formula	symmetry	system	theory	remark	result	experiment
CrTe2	Pa-3	spins alternating (111) planes	revPBE	-	net magnetization 0.0 μB per atom	CrTe2 (P-3m1): saturation moment per atom = 0.7 μB (magnetisation)
Al$_5$InN$_6$ (aluminum indium nitride)	P31m, no. 157	-	PBEsol	-	ε$_s$ 9	-
SnGe (tin germanide)	Imm2, no. 44	-1% biaxial strain in the (010) plane	r2SCAN	-	mean atomic volume 28 Å³ per atom	-
ZrGeSiN4	Cm	-	PBE0@PBE	doubtful: the step to a band edge, which was taken from another method's bands, may not hold here	calculated direct gap E$_g$,dir 2.143 eV	-
In2 S1 Se1	P$\bar{3}$m1, no. 164	-	GW (G0W0 from PBEsol)	-	calculated VBM–CBM gap 1.2 eV	-
Ti3Se4	C2/m	-	r2SCAN	-	shortest Ti–neighbor distance in the first coordination shell 2.547 Å; longest Ti bond length in the first coordination shell 2.733 Å	-
Ge4 O8 Si1 W1	P2/m, no. 10	-	PBEsol	-	ρ 5.775 g/cm³; average nearest-neighbour interatomic distance 1.908 Å; unit-cell edge length a 7.928 Å; cell length b 2.790 Å; cell parameter along the c axis 8.195 Å; cell angle beta (conventional cell) 90.83 °	-
LiMnSi2O6	C2/c	-	r2SCAN	-	calculated gap between occupied and unoccupied bands at the sampled k-points (may overestimate the band gap, reported as 0 below 0.1 eV) 0.30 eV	-
Hg$_2$MgZn$_3$Se$_6$ (mercury magnesium zinc selenide)	Cc, no. 9	-	PET-MAD-S 1.6 (machine-learned potential)	-	shear modulus (VRH average) 20.88 GPa; aggregate Young's modulus Y (VRH) 55.35 GPa; highest Γ-point phonon frequency of the simulation cell 299.8 cm⁻¹; E − E(P1 order, 50% unlike pairs) -1.449 meV/atom	-
B2 In4 N3 P3	P3m1, no. 156	-	SCAN	-	density of states N(E) averaged over approximately E$_F$ ± 0.4 eV 0.178 states/eV per atom	-
Sr$_2$Bi$_2$Te$_5$ (strontium bismuth telluride)	P$\bar{3}$m1, no. 164	-	rVV10	-	ρ 5.947 g/cm³; average nearest-neighbour interatomic distance 3.216 Å; unit-cell edge length a 4.879 Å; cell parameter along the c axis 16.68 Å; mean Sr-site bond distance (CN = 3) 3.173 Å	-
Bi1 Sb1 Se2 Te1	-	two-dimensional structure	LDA	-	E$_{vac}$ − E$_{CBM}$ 4.8 eV	-
ZrSn2PtSe8	C2/m	-	PBE0	-	calculated direct gap E$_g$,dir 1.400 eV	-
RuCoPdSi$_6$ (ruthenium cobalt palladium silicide)	I4mm, no. 107	-	PET-OMat-S (machine-learned potential)	-	mean atomic volume 15 Å³ per atom	-
CdI2-type MgBr2	P-3m1	-1% biaxial strain in the (0001) plane	GW (G0W0 from PBE)	-	calculated VBM–CBM gap 6.5 eV	unstrained MgBr2 (P-3m1): band gap = 8.2 eV
I1 Nb1 Sb1	R3m, no. 160	-	LDA	-	density of states N(E) averaged over approximately E$_F$ ± 0.2 eV 0.994 states/eV per atom; mean Fermi speed 2.650 10⁵ m/s	-
S1 Se1 Zn2	P$\bar{4}$m2, no. 115	-	PBE	-	calculated VBM–CBM gap 1.7 eV	-
zirconium orthosilicate (ZrSiO$_4$)	F$\bar{4}$3m, no. 216	-	RPBE	-	mean atomic volume 24 Å³ per atom	ZrSiO4 (I41/amd): volume = 10.88 Å³/atom (diffraction)
TaWN$_2$ (tantalum tungsten nitride)	P$\bar{6}$m2, no. 187	-	SCAN	-	density of states N(E) averaged over approximately E$_F$ ± 0.2 eV 0.409 states/eV per atom; mean Fermi speed 5.509 10⁵ m/s	-
C1 Ge2	P3m1, no. 156	-	rSCAN	-	density of states N(E) averaged over approximately E$_F$ ± 0.2 eV 0.139 states/eV per atom	-
D022 Mn$_3$Ga	-	-	r2SCAN	-	density of states N(E) averaged over approximately E$_F$ ± 0.2 eV 0.538 states/eV per atom; mean Fermi speed 3.581 10⁵ m/s; spin polarization around the Fermi energy -60.12 %; maximum local spin moment 3.373 μ_B	ordered moment = 3 μB (powder, for Mn, neutron diffraction)
SrSnSe$_2$ (strontium tin selenide)	Imma, no. 74	-	PBE	-	mean atomic volume 30 Å³ per atom	-
C2 Hf1 Si1	P3m1, no. 156	+2.25% shear strain between [1-100] and [0001]	PBE	doubtful	mean electronic dielectric constant ε$_∞$ 11.32; direction-averaged n(0) 3.364	-
P-gold monobromide	-	-2.4% biaxial strain in the (001) plane	PBE+D3(BJ)	without LO-TO splitting	highest Γ-point phonon frequency 239 cm⁻¹	-
ZnSe	P63/mmc	-	WC	doubtful: it includes the strain energy of another functional's geometry	total energy per atom referenced to the zinc-blende (B3) structure 270.6 meV/atom	-
rocksalt scandium mononitride	-	-	rev-vdW-DF2	-	Poisson's ratio ν$_H$ in the Hill approximation 0.189; speed of sound (longitudinal, polycrystalline) 9.947 km/s; polycrystalline shear wave velocity 6.162 km/s; Debye temperature from elastic constants 900.3 K	Debye temperature = 721 K
Al4 As3 P1	Amm2, no. 38	-	SevenNet-0 (machine-learned potential)	-	E$_f$ -0.5 eV/atom	-
Ge3 Sn1 Te4	C2/m, no. 12	+0.8% uniaxial strain along [001]	PBEsol	-	longest Ge bond length in the first coordination shell 3.018 Å; average transverse strain -0.213 %	-
Eu$_4$Co$_3$Ga$_{16}$ intermetallic	P4/mmm, no. 123	-	PBE+U	-	maximum local spin moment 6.680 μ_B	-
simple cubic antimony	-	started as R-3m	vdW-DF	-	density of states N(E) averaged over approximately E$_F$ ± 0.4 eV 0.559 states/eV per atom	-
Ga2AlSb3	Imm2	-	r2SCAN	-	calculated direct gap E$_g$,dir 0.855 eV	-
As2 Cl1 I1 Te2	P3m1, no. 156	-	PET-OMAD-S+D3(BJ) (machine-learned potential)	without LO-TO splitting	highest Γ-point phonon frequency 237 cm⁻¹	-